First-principles data

With PBE+D3, we obtain for SiC (space group P63/mmc) a DOS within ~0.2 eV of EF of 0.117 states/eV per atom and a ΔE (vs. P63mc phase) of 788.5 meV per atom.
With PBEsol, we obtain for GdNiAl₃ intermetallic (space group #107) a ρ of 5.575 g/cc, a mean nearest-neighbour distance of 2.469 Å, an a of 4.140 Å, a c-axis lattice parameter of 10.32 Å and an average distance from the Ni site to its 5 nearest neighbors of 2.344 Å.
With PBEsol, we obtain for HfTiN2 (space group P4/mmm) (+2% biaxial strain in the (001) plane, other dimensions held) a DOS within ~0.2 eV of EF of 0.420 states/eV per atom, a mean magnitude of the group velocity on the Fermi surface of 7.237 10⁵ m/s and a mean biaxial stress (tension positive) of 12.77 GPa.
Calculations on WTeO₃Se₃ (space group #35) (at 3 GPa) with PET-OMAD-S (machine-learned potential) yield a cell volume per atom of 24 Å³/atom.
Calculations on Ge₃SiO₈ (space group #9) with HSE03 (remark: doubtful: it includes the strain energy of another functional's geometry) yield a ΔE relative to the P2/m configuration of -2.446 meV per atom.
With CHGNet 0.3.0 (machine-learned potential), we obtain for GaFeO₃ (gallium iron oxide) (space group #155) (-1.2% biaxial strain in the (11-20) plane) (remark: not the ground state) a cell volume per atom of 10 Å³/atom.
Calculations on a two-dimensional (2D) nanosheet of GeS (-1.5% biaxial strain in its plane) with LDA (VWN) yield a calculated minimum direct band gap of 1.685 eV.
Calculations on AgO4I (space group I-42m) (+1% biaxial strain in the (001) plane) with vdW-DF-C09 yield a cell volume per atom of 15 Å³/atom. Measurements on unstrained AgO4I (I41/a) find a volume of 14.51 Å³/atom (diffraction).
Calculations on PtV₂O₆ (platinum vanadium oxide) (space group #65) with r²SCAN yield a magnetization M of 0.0 μB per atom.
With PBEsol, we obtain for BiSb (space group R3m) (remark: doubtful: the gap is so narrow that the bands may be crossed or inverted) a calculated minimum direct band gap of 0.371 eV.
With PBE, we obtain for LaNdCuO4 (space group I4mm) (-0.8% uniaxial strain along [110]) a DOS within ~0.2 eV of EF of 0.815 states/eV per atom, a spin polarization around the Fermi energy of 89.70 %, a largest on-site spin moment of 2.674 μB and a uniaxial normal stress (compression negative) of -2.086 GPa.
Calculations on WMoO₄ (tungsten molybdenum oxide) (space group #8) with PBE+D3(BJ) yield a lowest optical phonon frequency at Γ (imaginary shown as negative) of 191.0 cm⁻¹, an average high-frequency dielectric constant of 9.354 and a zero-frequency electronic refractive index (directional average) of 3.058.
With HSE06@PBE, we obtain for AgAsO₂ (space group #12) a calculated minimum direct band gap of 3.323 eV.
Calculations on YB3O6 (space group Ibam) (-2.4% biaxial strain in the (100) plane) with PBEsol yield a cell volume per atom of 9 Å³/atom.
With MACE-MPA-0 (machine-learned potential), we obtain for Al₂CO (space group #187) a cell volume per atom of 11 Å³/atom.
With PBE, we obtain for ScYN2 (space group C2) (remark: doubtful: the gap is so narrow that the bands may be crossed or inverted) a calculated band gap of 0.1 eV.
Calculations on Sr2NiMoO6 (space group I4/m) (+3% uniaxial strain along [100]) with HSE06 yield a calculated band gap of 3.0 eV. In the lab, Sr2NiMoO6 (I4/m) shows a band gap of 2.1 eV (nanostructure, optical absorption).
Calculations on Sr₂TiGeO₆ (space group #225) with rigid-ion Morse (force field) yield a shear modulus (VRH average) of 102.9 GPa, an E_VRH of 260.1 GPa, an elastic stiffness c11 of 269.9 GPa, an elastic stiffness c12 of 141.0 GPa and an elastic stiffness c44 of 140.7 GPa.
Calculations on SnSi4C5 (space group P3m1) (+1.5% uniaxial strain along [11-20]) with PET-OMAD-S+D3(BJ) (machine-learned potential) yield a total energy per atom referenced to zero strain of 2.772 meV per atom and a uniaxial normal stress (compression negative) of 5.338 GPa.
With PBE, we obtain for GeSiN₂O (space group #8) (+2% uniaxial strain along [010]) (remark: doubtful) a harmonic mean of the directional hole effective masses of 2.463 m0.
Calculations on a sheet of BiSbTe3 (+3% biaxial strain in its plane) with r2SCAN+D4 yield a total energy per atom referenced to zero strain of 13.42 meV per atom and a mean normal membrane stress (tension positive) of 2.122 N/m.
With r²SCAN, we obtain for Ni₂Cu₃ intermetallic (space group #12) (-4.5% biaxial strain in the (001) plane, other dimensions held) (remark: doubtful: the average over energy may be far from the value at the Fermi level itself, and can even change the other way) a DOS within ~0.2 eV of EF of 0.650 states/eV per atom.
With r²SCAN, we obtain for Cd6SeSTe4 (space group P3) (-1.2% uniaxial strain along [1-100]) an a of 7.740 Å, a c-axis lattice parameter of 7.394 Å, a ρ of 5.561 g/cc, a mean nearest-neighbour distance of 2.685 Å, a shortest S nearest-neighbour distance of 2.553 Å and a first-shell S bond distance (max.) of 2.595 Å.
With PBE, we obtain for K2Au4CdS4 (space group Ibam) (+1% biaxial strain in the (010) plane) an a of 7.158 Å, a b-axis length of 10.74 Å, a c-axis lattice parameter of 14.98 Å, a ρ of 6.379 g/cc, a mean nearest-neighbour distance of 2.537 Å and a shortest S nearest-neighbour distance of 2.328 Å. Experiment gives K2Au4CdS4 (Ibam) a = 6.973, b = 10.568, c = 14.69 Å (diffraction, on the paper's own axes).